Simulation summary

Fe₃MnB₂ (#42) by PET-OMat-S (machine-learned potential) => G_Hill 125.7 GPa, polycrystalline Young's modulus (Hill) 297.1 GPa, isotropic Poisson ratio (VRH) 0.181, polycrystalline longitudinal sound velocity 6.569 km/s, speed of sound (shear waves, polycrystal) 4.098 km/s, θD^el 645.7 K
PtCu₃Al₈ (#21), under biaxial strain of -1% in the (100) plane by DFT (PBEsol) => near-Fermi-level density of states (DOS, window half-width ≈ 0.4 eV) 0.383 states/eV per atom, mean in-plane normal stress in the tension-positive convention -2.333 GPa
CoPt₂NiSi₄ (#6), under biaxial strain of -1% in the (010) plane by DFT (r2SCAN) => strain energy 1.831 meV atom⁻¹, mean in-plane normal stress in the tension-positive convention -2.332 GPa
Mn₅CdSe (#123) by PET-OMat-S (machine-learned potential) => incompressibility 42 GPa
CoAg (#65) by revTPSS (remark: doubtful: it includes the strain energy of another functional's geometry) => ΔEf 0.48 eV per atom
ordered Sn₀.₅Si₀.₅ (#51), under biaxial strain of -3% in the (010) plane by DFT (PBEsol) => near-Fermi-level density of states (DOS, window half-width ≈ 0.2 eV) 0.184 states/eV per atom, strain energy 13.75 meV atom⁻¹, mean in-plane normal stress in the tension-positive convention -2.440 GPa
karrooite (MgTi2O5) (Cmcm), +1% biaxial strain in the (001) plane by PET-MAD-S 1.6+D3(BJ) (machine-learned potential) => strain energy 2.504 meV atom⁻¹, mean in-plane normal stress in the tension-positive convention 3.508 GPa
TiNbO₄ (#119), +1.6% (001) biaxial strain, out-of-plane dimension fixed by DFT (PBE) => magnetic moment 0.11 Bohr magnetons per atom
MnFeAs (#189), under biaxial strain of +2% in the (0001) plane by DFT (PBEsol) => a-axis length 6.329 Å, unit-cell edge length c 3.256 Å, volumetric mass density 8.189 g/cc, mean NN distance 2.400 Å, shortest As–X distance (X in the first shell) 2.321 Å, longest As–X distance (X = first-shell neighbor) 2.530 Å [experimental value: unstrained MnFeAs (P-62m): a = 6.263, c = 3.544 Å (diffraction)]
RuPd (R-3m) by DFT (PBEsol) (remark: doubtful: it includes the strain energy of another functional's geometry) => E − E(P4/mmm) -44.69 meV atom⁻¹
LiIrAl2 (Fm-3m) by MACE-MPA-0 (machine-learned potential) => softest optical mode frequency at q = 0 (negative if unstable) 193.2 cm-1
BaPbAsBr (#25), using the BaPbAsI cell parameters by HSE06@PBE => computed lowest direct bandgap 1.578 eV
InScMn₂O₆ (#164) by DFT (PBEsol) => near-Fermi-level density of states (DOS, window half-width ≈ 0.2 eV) 0.141 states/eV per atom, spin polarization around the Fermi energy -31.49 %, max. atomic spin moment ms 3.371 μ_B
ordered Sn₀.₇₅Ge₀.₂₅O₂ (#65) by LAK => computed VBM–CBM gap 1.94 eV
Mo6PtAl (Pm-3) by LAK (remark: doubtful: it includes the strain energy of another functional's geometry) => ΔEf -0.16 eV per atom
ordered Ba₀.₅Ca₀.₅O (#187) by MACE-MPA-0 (machine-learned potential) => volume 17.8 Å^3/atom
TiNbGeSi₃ (#5), uniaxial strain ε = +1% along [100] by DFT (r2SCAN) => density of states at the Fermi level 0.237 states/eV per atom
LiAgTa₂O₆ (#155), under biaxial strain of +1.5% in the (0001) plane by DFT (PBEsol) => effective mass of electrons 0.56 m₀
ordered Sn₀.₂₅Si₀.₇₅O₂ (#5) by rigid-ion Morse (force field) => volume 14.8 Å^3/atom
body-centered cubic Mo by DFT (PBEsol) => volumetric mass density 10.39 g/cc, mean NN distance 2.711 Å, a-axis length 3.130 Å, mean distance d_avg of the 8 nearest atoms from the Mo site 2.711 Å [experimental value: density 10240 kg/m³, a = 3.147 Å (powder, 298 K, X-ray diffraction)]
B₂NP (#187) by PBE+D3(BJ) (remark: without LO-TO splitting) => highest phonon wavenumber at q = 0 (without LO–TO splitting) 1335 cm-1
W3VS8 (P-6m2) by DFT (r2SCAN) => computed VBM–CBM gap 0.00 eV
ZrWC₂ (#123), using the ZrTaC₂ cell parameters by DFT (PBEsol) => computed VBM–CBM gap 0.00 eV
zinc-blende Si₀.₅Ge₀.₅ by GFN1-xTB (tight binding) (remark: without LO-TO splitting) => highest phonon wavenumber at q = 0 (without LO–TO splitting) 332 cm-1 [experimental value: Si0.5Ge0.5 (diamond-type random alloy, Fd-3m): highest zone-centre phonon 490 cm⁻¹ (film, 300 K, Raman scattering)]